First-principles data

At the vdW-DF level, stibivanite-2M (Sb2VO5) (nonmagnetic calculation) shows a volume per atom of 16 Å³ per atom. Measurements on Sb2VO5 (C2/c) find a volume of 14.76 Å³/atom (diffraction).